cadmium dichloride (#166) / DFT (LDA) / computed lowest direct bandgap 3.291 eV [expt.: band gap = 6.4 eV (single crystal, near-normal-incidence reflectance)]
Li8HfO6 (lithium hafnium oxide) (#148), under 2.5 GPa / vdW-DF-cx / computed lowest direct bandgap 5.779 eV
AgAsBr4 (P2/m), at 1 GPa / PBE0@PBE / computed lowest direct bandgap 2.742 eV
ordered Li0.5Na0.5Cl0.5Br0.5 (#160), +3% equibiaxial strain in (0001), other strain components zero / DFT-PBE / computed lowest direct bandgap 4.391 eV
WMoTe4 (P-3m1), +1.5% biaxial strain in the (0001) plane, other dimensions held / HSE06@PBE / computed lowest direct bandgap 1.328 eV
ScPb2NbO6 (scandium lead niobium oxide) (#38), +2% (100) biaxial strain / mBJ / computed lowest direct bandgap 3.482 eV [expt.: unstrained ScPb2NbO6 (alloy, Pm-3m): band gap = 3.2 eV (optical absorption edge)]
ordered Sn0.25Si0.75 (#160) / GW (G0W0@PBEsol) / computed lowest direct bandgap 0.765 eV
ordered CsI0.5Br0.5 (#225) / GW (G0W0@PBE) / computed lowest direct bandgap 6.250 eV
ordered Cd0.2Zn0.8Se (#119), +2.4% (001) biaxial strain / DFT (LDA) / computed lowest direct bandgap 0.861 eV [expt.: Cd0.2Zn0.8Se (alloy, zincblende, F-43m): band gap = 2.37 eV (film, 300 K, spectroscopic ellipsometry)]
beta-Zr2N2S / DFT-r2SCAN / computed lowest direct bandgap 1.978 eV
Al1 B1 Ga1 N3 (#156), under 6 GPa / GW (G0W0@PBE) / computed lowest direct bandgap 4.804 eV
RbTlMg2F6 (rubidium thallium magnesium fluoride) (#123) / PBE0@PBE / computed lowest direct bandgap 6.619 eV
PbSrTi2O6 (lead strontium titanium oxide) (#99), uniaxial ε_[110] = +3%, ε_⊥ = 0 / GLLB-SC / computed lowest direct bandgap 4.079 eV
alpha-quartz SiO2 (P3221), +2.25% uniaxial strain along [0001] / HSE06@PBE / computed lowest direct bandgap 7.902 eV [expt.: unstrained SiO2 (P42/mnm): optical gap = 8.75 eV (single crystal, 290 K, optical absorption threshold)]
NaLaZr2O6 (sodium lanthanum zirconium oxide) (#44) / DFT-PBEsol / computed lowest direct bandgap 3.855 eV
antifluorite dilithium telluride (#225), under 0.5 GPa / GW (G0W0@PBE) / computed lowest direct bandgap 4.637 eV
ordered ZnS0.25Se0.375Te0.375 (#6), -3% (001) biaxial strain / DFT-PBEsol (remark: doubtful: the gap is so narrow that the bands may be crossed or inverted) / computed lowest direct bandgap 0.139 eV
ordered In0.5Ga0.5Se, 2D sheet, +2% uniaxial strain along the shortest lattice vector, other dimensions fixed / HSE06@PBE / computed lowest direct bandgap 2.329 eV
As1 S1 Sb1 Te2, 2D sheet, in-plane strain: +2%, biaxial / PBE0@PBE / computed lowest direct bandgap 1.808 eV
cubic caesium lead bromide / GW (G0W0@PBE) / computed lowest direct bandgap 2.419 eV
rubidium hexaiodoplatinate(IV) (#225), +3% (001) biaxial strain / mBJ / computed lowest direct bandgap 0.981 eV [expt.: unstrained Rb2PtI6 (Fm-3m): band gap = 1.33 eV (powder)]
ordered AlP0.5As0.5 (#160) / r2SCAN+D3(BJ) / computed lowest direct bandgap 2.623 eV
Mn2SnTiO6 (manganese tin titanium oxide) (#146) / DFT-PBEsol / computed lowest direct bandgap 0.736 eV
ordered W0.5Mo0.5O3 (#6) / rVV10 / computed lowest direct bandgap 2.306 eV
LiCaF3 (lithium calcium fluoride) (#221) / HSE06@PBE / computed lowest direct bandgap 9.130 eV
Ga3PAs2 (P3m1) / HSE06@PBE / computed lowest direct bandgap 1.283 eV
GST-124, 2D sheet / DFT-HSE06 / computed lowest direct bandgap 1.112 eV
N4 O8 Zr7 (#2) / DFT-PBEsol / computed lowest direct bandgap 2.836 eV
HfMoO5 (hafnium molybdenum oxide) (#31) / HSE06@PBE / computed lowest direct bandgap 2.422 eV
Na2CoGaO4 (C2/m), +2.4% uniaxial strain along [010] / HSE03 / computed lowest direct bandgap 4.140 eV
ordered KBeAs0.5Sb0.5 (#187) / DFT-PBE / computed lowest direct bandgap 0.606 eV
Ga5AlAs6 (gallium aluminum arsenide) (#156), -0.8% [1-100] uniaxial strain / HSE06@PBE / computed lowest direct bandgap 0.970 eV